First-principles data

hexagonal Y3Sc3NiTe2 in P-62m; r2SCAN; field gradient Vzz (Y) 5.22 ×10²¹ V/m²; field gradient's asymmetry (Y) 0.84; field gradient Vzz (Sc) -1.56 ×10²¹ V/m²; field gradient's asymmetry (Sc) 0.49; quadrupole coupling size (Sc) 8.32 MHz; highest NQR line (Sc) 1.74 MHz
GeV2O6 in P-1; r2SCAN+U; quadrupole coupling size (V) 4.59 MHz; highest NQR line (V) 0.976 MHz
monoclinic CoAlTeO6 in C2/c; r2SCAN+U; field gradient Vzz (Co) 20.8 ×10²¹ V/m²; field gradient's asymmetry (Co) 0.07; quadrupole coupling size (Co) 212 MHz; highest NQR line (Co) 45.3 MHz; field gradient Vzz (Al) 0.68 ×10²¹ V/m²; field gradient's asymmetry (Al) 0.60
cubic CePt3 in Pm-3m; r2SCAN; interband ε2 (0.5 eV) 27; interband ε2 (0.75 eV) 45; interband ε2 (1 eV) 20; interband ε2 (1.25 eV) 23; interband ε2 (1.5 eV) 24; interband ε2 (2 eV) 19
hexagonal Hf2Mn3Si in P63/mmc; r2SCAN; site moments (Hf) -0.29 μB
Zr2Ni2Zn3 in C2/m; r2SCAN; formation energy -0.36 eV/atom
tetragonal ZnAl2Se4 in I-42m; HSE06; calculated band gap 3.08 eV; vs observed: ZnAl2Se4 (I-4): band gap = 3.52 eV (13 K, optical energy gap)
tetragonal Ra2ZnN2 in I4/mmm; r2SCAN; electrons per atom (filled shells, Zn 3d) 9.9; band centre from the valence band top (filled shells, Zn 3d) -6.99 eV; electrons per atom (filled shells, N 2p) 4.8; band centre from the valence band top (filled shells, N 2p) -1.64 eV
triclinic Li3Mn2(HP2O7)(P2O7) in P1; r2SCAN+U; calculated least direct gap 4.41 eV
orthorhombic Pt5Sb2 in Cmcm; r2SCAN; interband ε2 (3 eV) 14; interband ε2 (5 eV) 8.3
Cs3PtO2 in Pnnm; r2SCAN+rVV10; net magnetic moment 0.00 μB/atom
monoclinic CsIBr4 in C2/c; r2SCAN+rVV10; mean Bader charge (Cs) 0.86 e; mean Bader charge (I) 0.81 e; mean Bader charge (Br) -0.42 e
hexagonal TiV3S8 in P63mc; r2SCAN; electrons per atom (filled shells, Ti 3d) 2.6; electrons per atom (filled shells, V 3d) 3.7; band centre from the Fermi level (filled shells, V 3d) -2.55 eV; electrons per atom (filled shells, S 3p) 4.5; band centre from the Fermi level (filled shells, S 3p) -3.05 eV
monoclinic La3Pt4Al2 in C2/m; r2SCAN; absorption of a small sphere in water (400 to 700 nm) 19 μm²/μm³; absorption of a small sphere in water (700 to 1350 nm) 5.8 μm²/μm³
La6Bi3As2Te in C2/m; r2SCAN+rVV10; nearest neighbours (La–As) 3.10 Å; nearest neighbours (La–Bi) 3.21 Å; nearest neighbours (La–Te) 3.25 Å
PuHIBr in R3m; r2SCAN+rVV10 shifted to the HSE06 gap; onset of direct absorption at 1 per μm 3.07 eV; calculated onset above band gap 0.24 eV; onset of direct absorption at 10 per μm 3.09 eV; direct absorption at 589 nm 0.00 per μm; efficiency of an ideal solar cell 0.5 μm thick by direct absorption 3.0 %